DFT results

ZnMgSrSi₂ in No. 131 / r²SCAN / crystal density: 3.748 g/cm³ / average nearest-neighbor distance ⟨dNN⟩: 2.693 Å
MoSc₂S in No. 166 / LDA / DOS near EF (about ±0.2 eV): 1.201 states/eV per atom / average Fermi velocity: 2.231 10⁵ m/s / maximum site-projected spin moment: 0.000 μ_B
Ga₃AsTe₃ in No. 160, at a pressure of 1.5 GPa / HSE06 / DOS near EF (about ±0.2 eV): 0.215 states/eV per atom
CuRh₂Ti₃ in No. 164 / MACE-MPA-0 (machine-learned potential) / cell volume per atom: 15 Å³ per atom
Mg₄Mn₄WCr₃Mo₄ in No. 215 / AM05 (remark: doubtful) / calculated electronic band gap: 0.0 eV
SiH₃Br in No. 36 / HSEsol / calculated electronic band gap: 5.9 eV
Mg₂SrSb₂O₈ in No. 148, (0001) in-plane biaxial strain of +2.25%, no out-of-plane cell relaxation / PBEsol / orientationally averaged effective hole mass (harmonic average): 2.795 m_0 / strain energy per atom: 8.082 meV per atom / average in-plane normal stress (+ tensile, − compressive): 4.493 GPa
Ruddlesden-Popper Ba2SnO4 in I4/mmm, +1% uniaxial strain along [110] / PBEsol / orientationally averaged effective hole mass (harmonic average): 1.729 m_0 / median of the energy distribution of optical transitions: 8.074 eV / strain energy per atom: 0.657 meV per atom / tension-positive uniaxial stress: 1.466 GPa
Pt₂RhIr₃ in No. 156 / PBEsol / calculated electronic band gap: 0.0 eV
V₃ZrN₄ in No. 65 / HSE06 (remark: doubtful) / total magnetic moment per atom: 0.3 μ_B/atom
C5H5NO3S in P21/c / r²SCAN+D3(BJ) / cell volume per atom: 10 Å³ per atom; vs experimental value: volume = 10.26 Å³/atom (298 K, diffraction)
hcp Mg in P63/mmc, +2% biaxial strain in the (0001) plane / r²SCAN / a: 3.235 Å / longest Mg bond length in the first coordination shell: 3.235 Å; vs experimental value: unstrained Mg (hcp, P63/mmc): a = 3.209, c = 5.21 Å (298 K)
MgV2O5 in Cmcm / HSE12 / calculated electronic band gap: 4.3 eV
Co4N in Pm-3m, +2% uniaxial strain along [001] / AM05+SOC / DOS near EF (about ±0.2 eV): 1.365 states/eV per atom / maximum site-projected spin moment: 1.899 μ_B / largest magnitude of the atomic orbital moment μL: 0.148 μ_B; vs experimental value: Co4N (Pm-3m): ordered moment = 1.48 μB (film, for Co, 300 K, XMCD)
LaAg6Si2 in P4/mmm / HSE06 (remark: without LO-TO splitting) / highest Γ-point phonon frequency: 406 cm^-1
C₄H₆I₂N₂Zn in No. 63, at a pressure of 8 GPa / r²SCAN+D3(BJ) / longest I bond length in the first coordination shell: 2.463 Å / volumetric strain: -27.80 %
Sn₅Si₄C₃ in No. 6 / HSE06 / calculated electronic band gap: 0.0 eV
Y4PtTe3 in Cmmm / OFR2 (remark: doubtful: it includes the strain energy of another functional's geometry) / formation energy: -1.4 eV per atom
BeSiN₂ in No. 29 / r²SCAN+rVV10 (remark: doubtful: it includes the strain energy of another functional's geometry) / energy relative to the Pna21 ordering: 112.4 meV per atom
Mo₂NbSiC₄ in No. 156, P3m1 ordered phase, 30% dissimilar pairs / HSE06 / calculated electronic band gap: 0.0 eV
Ru₄MoHf₅ in No. 123 / vdW-DF-cx / DOS near EF (about ±0.2 eV): 0.464 states/eV per atom
Cu4NiSn in C2, on the lattice of Cu4AuSn / r²SCAN / average nearest-neighbor distance ⟨dNN⟩: 2.643 Å / Ni-site bond length averaged over the 12 nearest neighbours: 2.718 Å
AlHf₄CN₄ in No. 107 / MS0 / calculated electronic band gap: 0.0 eV
Co₇W in No. 225 / PBEsol / bulk elastic modulus: 256 GPa